formula	space group	case	method	remark	result	lab value
(010)-oriented ordered W₀.₆Mo₀.₄ surface	Fmmm, #69	9.0-Å-thick slab	PW91	-	density of states within about 0.2 eV of the Fermi level 0.858 states/eV per atom	-
ordered Ga₀.₅Al₀.₅P	P3m1, #156	Zn incorporated on the Al sublattice (Zn_Al), 1 of 9 replaced	optB88-vdW	doubtful: it includes the strain energy of another functional's geometry	substitution energy 1.77 eV	-
TaNbO5	P21/m	(010) surface, 3.8 Å film	DFT (r2SCAN)	-	electron affinity 3.92 eV	-
Ir2P	Fm-3m	As substituting for P, 1 in 8	DFT (r2SCAN)	-	density of states within about 0.4 eV of the Fermi level 0.310 states/eV per atom	-
Li₄C₂PN₃	Amm2, #38	-	hybrid DFT (HSE06)	-	calculated band gap 3.00 eV	-
Ta2Si	I4/mcm	Sn substituting for Ta, 1 in 16	SevenNet-0 (machine-learned potential)	-	substitution energy 1.98 eV	-
MoRu₂Co	P4/mmm, #123	-	DFT (PBE)	-	lattice constant a 3.783 Å; lattice constant c 3.739 Å	-
(010)-oriented α-HGaO₂ surface	Pnma, #62	4.5-Å-thick slab	DFT-LDA	-	ionization potential 8.59 eV	-
V2AlC MAX phase	P63/mmc	(10-10) surface, 12.6 Å film	DFT (PBE)	-	surface energy 3.06 J/m²	-
In2SeS	R3m	sheet, 2 layers	PBE+D3(BJ)	-	cleavage energy 0.31 J/m²	-
(010)-oriented ordered Zr₀.₅Ti₀.₅C surface	Pmmn, #59	6.8-Å-thick slab	DFT (r2SCAN)	-	work function 4.04 eV	-
beta-lead monoxide	-	two-dimensional (2D) nanosheet, number of layers: 1	HSE06+D3(BJ)	-	ionization potential 5.43 eV	-
(112̄0)-oriented ZrSiC₂ surface	P3m1, #156	8.2-Å-thick slab	hybrid DFT (HSE06)	doubtful: the cells may differ in a second way, such as a distortion that only some of them made, so their differences needn't come from the stated change	electron affinity 2.81 eV	-
(010)-oriented NbPt₂ surface	Immm, #71	9.9-Å-thick slab	DFT-LDA	-	density of states within about 0.2 eV of the Fermi level 0.834 states/eV per atom	-
ε-gallium(II) selenide	-	two-dimensional (2D) nanosheet, 4-layer stack	HSE06@PBE	-	ionization potential 5.56 eV	GaSe (P-6m2): ionisation energy 5.4 eV (ultraviolet photoemission in ultrahigh vacuum)
LiAsSe₂	C2/m, #12	neutral interstitial Li (Liᵢ), 32-atom host supercell, chemical potentials taken from the elemental phases	DFT (PBEsol)	-	formation energy -1.03 eV	-